Compound	Symmetry	System	Functional	Remark	Result	expt.
ErNiZnSi2	No. 129	-	r2SCAN meta-GGA	-	phonon-limited resistivity at 300 K along the most conductive direction (r2SCAN) 10.96 μΩ cm	-
La5Pb3Ge	P63/mcm	-	r2SCAN meta-GGA	-	mass per unit volume 7.83 g cm⁻³; E_compound − E_competing phases 25 meV atom⁻¹; atomisation energy per atom 4.40 eV/atom; DOS(EF) 0.64 per eV per atom	-
HfGaSb	No. 43	element: Sb	r²SCAN+rVV10, harmonic	-	RMS displacement of Sb along one axis at 298 K (r2SCAN+rVV10) 0.071 Å	-
AuGe2	Pbca	-	r²SCAN, Reuss's bound at 300 K	-	r2SCAN Reuss-averaged bulk modulus at 300 K 86.9 GPa	-
ScNbB4	No. 191	spin-orbit: if heavy	r2SCAN meta-GGA	-	r2SCAN electron-phonon resistivity at 300 K in the lowest-resistivity direction, including any SOC correction 6.90 μΩ cm; resistivity anisotropy ρ_max/ρ_min (r2SCAN, with any spin-orbit correction) 1.76; Ziman resistivity ρe-ph at T = 77 K (r²SCAN plus SOC correction, if any) 0.35 μΩ cm; r2SCAN phonon-limited temperature coefficient of resistivity α at 300 K with any correction for spin-orbit coupling 0.525 % per K; electron Drude lifetime τD at T = 300 K from r2SCAN, with spin–orbit correction if any 31.0 fs; r²SCAN intraband plasma frequency with spin-orbit coupling correction, if any 4.43 eV	-
wurtzite CuCl	-	-	r2SCAN meta-GGA	-	bulk modulus B0 56 GPa	CuCl (F-43m): bulk modulus 39.8 GPa (from measured elastic constants)
Lu2ZnS4	P63mc	-	r2SCAN meta-GGA	-	formation enthalpy -1.92 eV/atom	-
CaMgMn2O4	No. 31	-	r2SCAN meta-GGA	-	lowest optical phonon frequency at Γ 97 cm^-1	-
TiFeSb	F-43m	-	r2SCAN meta-GGA	-	formation enthalpy -0.36 eV/atom	-
ordered TlSe0.5S0.5	No. 69	-	r²SCAN+rVV10	-	calculated bandgap energy 0.30 eV	-
(101)-oriented Bi2Ti2O7 surface	No. 92	-	r2SCAN meta-GGA	-	surface formation energy 0.77 J m⁻²	-
AlAsTe	No. 62	-	r²SCAN+rVV10	-	net magnetization 0.00 Bohr magnetons per atom	-
CrTaO4	No. 26	-	r²SCAN+U	the magnetic order is undecided	highest magnetic moment on any atom 2.45 μB; magnetisation μ0M 0.49 T; energy gain of the FM state over the most stable alternative spin configuration 0.0 meV per magnetic atom	-
zinc-blende BP	F-43m	-	r²SCAN+rVV10	-	mean atomic volume 11.6 A^3/atom	volume 11.77 Å³/atom (diffraction)
Ir3Bi2S2	No. 166	-	r2SCAN meta-GGA	-	elastic shear modulus 44 GPa; elastic modulus (E) 118 GPa	-
SrThAs2	No. 227	-	DD-RSH-CAM with spin-orbit coupling	-	calculated bandgap energy 0.41 eV	-
ordered Cd0.5Zn0.5Sb2	No. 76	-	r2SCAN meta-GGA	-	formation enthalpy -0.07 eV/atom	-
Ba4Bi2S	No. 55	-	r²SCAN+rVV10	-	elastic shear modulus 13 GPa; elastic modulus (E) 35 GPa	-
ScRhSe3	No. 161	temperature: 600, bands: hse06, doping: 21	Boltzmann transport in two models of scattering (r²SCAN's bands fitted to HSE06's, with spin-orbit coupling)	-	two-signed S(600 K) 0.0 uV/K	-
Ti2VSn	No. 131	-	DFT-LDA	-	net magnetization 0.00 Bohr magnetons per atom	-
(111)-oriented Bi2O(SeO4)2 surface	No. 2	-	r2SCAN meta-GGA	-	VBM depth below vacuum 8.42 eV	-
Li2HfAs2	P-3m1	-	HSEsol	-	net magnetization 0.00 Bohr magnetons per atom	-
(110)-oriented Ta3Os surface	No. 123	-	DFT (PBEsol)	-	WF 4.63 eV	-
ordered Ga0.2Al0.8As	No. 160	-	r²SCAN+rVV10	-	mean atomic volume 22.7 A^3/atom	-
MgZn4InAlO8	No. 14	-	r2SCAN meta-GGA	-	bulk modulus B0 160 GPa	-
SrCaN	R3m	-	r2SCAN meta-GGA	-	elastic shear modulus 13 GPa; elastic modulus (E) 35 GPa	-
HfSe2S	No. 11	carriers: electrons	HSE06 hybrid DFT	-	smallest principal electron effective mass (HSE06) 0.10 m_0; HSE06 electron effective mass along the heaviest direction 4.41 m_0; assured electron density-of-states effective mass (HSE06) 1.08 m_0; electron Fermi-surface complexity factor calculated with the HSE06 hybrid functional 7.7; assured Fermi surface complexity factor for electrons from HSE06 7.7; smallest HSE06-calculated vertical energy difference between the electron band and the next band near the CB edge 0.14 eV	-
(100)-oriented cubic SrTaO3 surface	-	-	r2SCAN meta-GGA	-	WF 2.47 eV	-
Ba2HgF6	P-3m1	-	r²SCAN0	-	mean atomic volume 16.2 A^3/atom	-
NaCu3TiSe4	No. 215	temperature: 300	DFT (PBEsol)	-	κ_lat,c (300 K, BTE, PBEsol) 1.32 W m⁻¹ K⁻¹	-
BeBCN3	No. 176	-	HSE06 hybrid DFT	-	calculated bandgap energy 3.16 eV	-
NpNbO5	No. 12	-	r2SCAN meta-GGA	-	highest magnetic moment on any atom 1.67 μB; magnetisation μ0M 0.00 T; energy gain of the FM state over the most stable alternative spin configuration -0.8 meV per magnetic atom	-